Simulation summary

crystal, symmetry, system, method, remark, result, observed
Hf3TiRh4P4, "P-43m, cubic", -, EV93, doubtful, average electronic part of the relative permittivity 15.78; long-wavelength refractive index n_∞ averaged over polarisation directions 3.973, -
CaNi3ZnAl, P2/m, -, MACE-MPA-0 (machine-learned potential), -, lowest zone-centre optic mode frequency (negative when imaginary) 106.1 cm-1, -
Mo3N, "R-3c, rhombohedral", -, r²SCAN+SOC, -, formation enthalpy -0.21 eV per atom, -
HfMoB4, "P6/mmm, hexagonal", -, PBEsol+DMFT, -, largest lasting magnetic moment of any d shell in the paramagnetic regime 0.141 μB; max. instantaneous d moment 1.743 μB; m*/m_band 1.082, -
NbSe, P-6m2, -, r2SCAN, -, density of states within about 0.2 eV of the Fermi energy 0.660 states/eV per atom; average Fermi velocity 5.092 10⁵ m/s, -
Ni5GeSn, P4/mmm, -, PET-OMat-S (machine-learned potential), -, average volume per atom 13.3 Å³/atom, -
Be2CdZnSe4, "P3m1, trigonal", -, GAM, without LO-TO splitting, highest optical phonon frequency at Γ 502 cm-1, -
WF3, C2/m, "+2.4% biaxial strain in the (001) plane, other dimensions held", rVV10, -, lowest zone-centre optic mode frequency (negative when imaginary) 170.1 cm-1, -
Ca6AgAuAl4, "I4/mmm, tetragonal", -, SOGGA, doubtful: it includes the strain energy of another functional's geometry, formation enthalpy -0.25 eV per atom, -
In4AlP3Sb2, Imm2, -, HSE06, -, average volume per atom 28.0 Å³/atom, -
B20 NiSi, P213, +2.4% uniaxial strain along [001], r2SCAN, -, average volume per atom 11.2 Å³/atom, unstrained NiSi (Pnma): volume 12.09 Å³/atom (diffraction)
Ba2RuH6, Fm-3m, -, PBEsol, -, electron effective mass 1.14 mₑ, -
Mg2In2I3BrCl2, Fmmm, -, MS2, doubtful: it includes the strain energy of another functional's geometry, mixing enthalpy with respect to P4/mmm MgInBr2Cl and P4/mmm MgInI2Cl 5.833 meV/atom, -
AlSnS2, R-3m, -, HISS, -, computed energy band gap 0.00 eV, -
Sr2HgO2Cl2, C2/m, -, r2SCAN, -, lattice constant b 3.974 Å; cell length c 7.667 Å; theoretical density 5.140 g/cm3; average nearest-neighbor distance 2.436 Å; cell angle beta (conventional cell) 121.6 deg, -
Ir4GeSi, "P4/mmm, tetragonal", -, r2SCAN, -, average volume per atom 15.2 Å³/atom, -